DFT results

compound; symmetry; system; method; result; measured
L21 InNi2Sc; -; -; PBEsol; "elastic constant C44 79.90 GPa; Poisson's ratio (Hill average) 0.311; longitudinal speed of sound in a polycrystal 5.235 km/s; transverse speed of sound in a polycrystal 2.743 km/s; elastic Debye temperature 372.1 K"; -
cubic TiW7; Pm-3, cubic; -; PBE; volume 16.4 Å³ per atom; -
rutile-type O2Ru; -; uniaxial [110] strain of +0.5%; GFN1-xTB (tight binding); "energy relative to the unstrained cell 0.297 meV/atom; uniaxial stress, positive in tension 1.058 GPa"; -
orthorhombic N4NbTi3; Cmmm, orthorhombic; -; PBE; density of states within about 0.2 eV of the Fermi level 0.423 states/eV per atom; -
AlPSe4; I-4; -; PBEsol; "density 4.068 g/cm³; mean distance to the nearest neighbour 2.260 Å; lattice constant a 5.782 Å; lattice constant c 9.130 Å; mean distance from the Se site to its first shell of neighbours 2.229 Å"; -
LiRhAl2; Fm-3m; -; vdW-DF-cx; calculated band gap 0.00 eV; -
rhombohedral BrCa2P; R-3m, rhombohedral; -; PET-OMat-S (machine-learned potential); "lowest optical phonon at the zone centre (negative if imaginary) 65.44 cm⁻¹; mean lattice thermal conductivity at 300 K 2.126 W/(m K); lattice thermal conductivity across the c axis at 300 K 2.538 W/(m K); lattice thermal conductivity along the c axis at 300 K 1.302 W/(m K); mean lattice thermal conductivity at 300 K with a single isotope of each element 2.140 W/(m K)"; -
orthorhombic N2OSi2; Cmc21, orthorhombic; uniaxial [010] strain of +2%; PBE0@PBE; calculated smallest direct gap 7.208 eV; -
cubic ordered K0.75Na0.25H; Pm-3m, cubic; -; PBEsol; "density 1.484 g/cm³; mean distance to the nearest neighbour 2.723 Å; lattice constant a 5.446 Å; mean distance from Na to its 6 nearest neighbours 2.723 Å; mean distance from K to its 6 nearest neighbours 2.723 Å"; -
WNbC; R3m; -; PW91; "density of states within about 0.2 eV of the Fermi level 0.593 states/eV per atom; mean Fermi velocity 5.042 10⁵ m/s"; -
wurtzite SZn; P63mc, hexagonal; uniaxial [0001] strain of -2%; PBE; volume 19.9 Å³ per atom; unstrained SZn (P63mc): volume = 19.81 Å³/atom (diffraction)
tetragonal ordered Ga0.5Al0.5Sb; P-4m2, tetragonal; -; LDA; calculated band gap 0.35 eV; -